Calculated properties

Within HSE06 hybrid DFT, Ag8SiS6 (Pna21) is found to have a volume of 20.3 Å³ per atom. Measurements on it find a volume of 19.59 Å³/atom (diffraction).
Within rVV10, monoclinic Al4BaSe7 (#7) is found to have a volume of 27.1 Å³ per atom. When it is measured, the volume is 25.32 Å³/atom (93 K, diffraction).
Within rVV10, α-Bi2Mg3 (#164) is found to have a volume of 29.0 Å³ per atom.
NH6AsO4 (I-42d) was studied in MS2, where its volume equals 9.4 Å³ per atom. As measured, NH6AsO4 (I-42d) has a volume of 9.53 Å³/atom (diffraction).
Na3AlF6 (P21/c) was studied in PBE0, where its volume equals 11.8 Å³ per atom. As measured, it has a volume of 11.72 Å³/atom (diffraction).
orthorhombic PRbSe6 (#29) was studied in rev-vdW-DF2, where its volume equals 28.4 Å³ per atom. Experimentally, PRbSe6 (Pca21) has a volume of 28.92 Å³/atom (293 K, diffraction).
Eu2W3O12 (C2/c) was studied in r2SCAN0, where its volume equals 13.8 Å³ per atom. In experiments on it, the volume is 13.89 Å³/atom (diffraction).
orthorhombic Cu3PS4 (#31) was studied in r2SCANh, where its volume equals 17.2 Å³ per atom. Experimentally, it has a volume of 17.52 Å³/atom (diffraction).
Within r2SCAN+rVV10, monoclinic Bi2MoO6 (#14) is found to have a volume of 14.8 Å³ per atom. When Bi2MoO6 (Pca21) is measured, the volume is 13.64 Å³/atom (diffraction).
Within AM05, cubic BSb (#216) is found to have a volume of 17.8 Å³ per atom.
Within SCAN, KNbO3 (Pm-3m) is found to have a volume of 12.7 Å³ per atom. Experimentally, KNbO3 (P4mm) has a volume of 12.98 Å³/atom (diffraction).
Within HSE06 hybrid DFT, monoclinic GeIn2Li2Se6 (#9) is found to have a volume of 26.7 Å³ per atom. Experimentally, GeIn2Li2Se6 (Cc) has a volume of 25.68 Å³/atom (296 K, diffraction).
ferruccite (NaBF4) (Cmcm) was studied in revPBE, where its volume equals 14.1 Å³ per atom. In experiments on NaBF4 (Cmcm), the volume is 12.11 Å³/atom (diffraction).
cubic perovskite F3KMn was studied in RPBE, where its volume equals 16.3 Å³ per atom. Experimentally, F3KMn (Pm-3m) has a volume of 14.68 Å³/atom (240 K, diffraction).
orthorhombic B4Mg (#62) was studied in r2SCANh, where its volume equals 8.8 Å³ per atom. Experimentally, it has a volume of 9.04 Å³/atom (diffraction).
orthorhombic AsCr was studied in GGA-PBE, where its volume equals 15.5 Å³ per atom. In experiments on it, the volume is 15.57 Å³/atom (diffraction).